β-Y2Si2O7 in C2/m, Pd substituting for Y, 1 in 6 by evGW0@r2SCAN (remark: doubtful) → calculated widest gap in the density of states around EF 3.435 eV
Ga2In2SSe3 in No. 156 by HSE06+D3(BJ) → calculated widest gap in the density of states around EF 1.495 eV, calculated ε(lowest unoccupied) − ε(highest occupied) 1.495 eV
ZnNaSO4F in No. 15, V_Na^0, 32 atoms/cell by HISS → calculated widest gap in the density of states around EF 7.503 eV, calculated ε(lowest unoccupied) − ε(highest occupied) 0.031 eV, total spin moment per cell 1 μB, largest single-site spin moment (m_max) 0.150 μB
1T-platinum disulfide by HSE06+D3(BJ) (remark: doubtful: it relaxed to a cell whose proportions differ from the given one's by over 8%) → calculated widest gap in the density of states around EF 0.606 eV, calculated ε(lowest unoccupied) − ε(highest occupied) 0.606 eV; vs measured: band gap 0.7 eV (powder, quoted from Hulliger)
Ga2SrB2O7 in No. 63 by DFT (PBEsol) → calculated widest gap in the density of states around EF 4.081 eV, calculated ε(lowest unoccupied) − ε(highest occupied) 4.081 eV
KBrF4 in I4/mcm, Ba substituting for K, 1 in 4 by DFT (PBEsol) → calculated widest gap in the density of states around EF 1.699 eV, calculated ε(lowest unoccupied) − ε(highest occupied) 0.000 eV
MoLa2O6 in No. 14, Nb_Mo, sublattice concentration 1/4 by PBEsol0 → calculated widest gap in the density of states around EF 2.999 eV, calculated ε(lowest unoccupied) − ε(highest occupied) 1.549 eV, total spin moment per cell 1 μB, largest single-site spin moment (m_max) 0.290 μB; vs measured: undoped MoLa2O6 (I-42m): band gap 3.65 eV (powder, absorption edge from reflection spectrum)
GeSi13 in No. 44 by M06-2X → calculated widest gap in the density of states around EF 3.103 eV, calculated ε(lowest unoccupied) − ε(highest occupied) 3.103 eV
ordered Sn0.0625Ge0.125Si0.8125 in No. 8, V_Si^0 (site 6 of 9), 32 atoms/cell by TPSSh (remark: doubtful: the cell, or its vacuum, may be too small for this result) → calculated widest gap in the density of states around EF 0.754 eV, calculated ε(lowest unoccupied) − ε(highest occupied) 0.754 eV
Mg2Cd4SeTe5 in Pmm2, neutral Te vacancy (site 4 of 5), 24-atom cell by DD-r2SCANH → calculated widest gap in the density of states around EF 2.171 eV, calculated ε(lowest unoccupied) − ε(highest occupied) 2.171 eV
BiSb3S6 in No. 11, As_Sb (site 1 of 3), x_As = 16.7% by DFT (PBEsol) → calculated widest gap in the density of states around EF 0.506 eV, calculated ε(lowest unoccupied) − ε(highest occupied) 0.506 eV
CdI2-type hafnium disulfide, Bi_S, sublattice concentration 1/18 by HSE06+D3(BJ) → calculated widest gap in the density of states around EF 0.253 eV, calculated ε(lowest unoccupied) − ε(highest occupied) 0.000 eV; vs measured: HfS2 (P-3m1): band gap 1.96 eV (n-type)
AuLaAsH in No. 156, Ge_As, sublattice concentration 1/8 by hybrid DFT (HSE06) → calculated widest gap in the density of states around EF 0.442 eV, calculated ε(lowest unoccupied) − ε(highest occupied) 0.000 eV
MgH4O2I2 in No. 12, S_I, sublattice concentration 1/6 by GW (G0W0 from r2SCAN) (remark: doubtful) → calculated widest gap in the density of states around EF 3.231 eV
zinc selenide in No. 160, Al_Zn (site 1 of 3), sublattice concentration 1/12 by hybrid DFT (HSE06) → calculated widest gap in the density of states around EF 2.303 eV, calculated ε(lowest unoccupied) − ε(highest occupied) 0.000 eV; vs measured: undoped ZnSe (F-43m): band gap 2.67 eV (300 K, direct)
zirconium tetraiodide in No. 15, V_Zr^0, 40 atoms/cell by HISS → calculated widest gap in the density of states around EF 1.929 eV, calculated ε(lowest unoccupied) − ε(highest occupied) 1.929 eV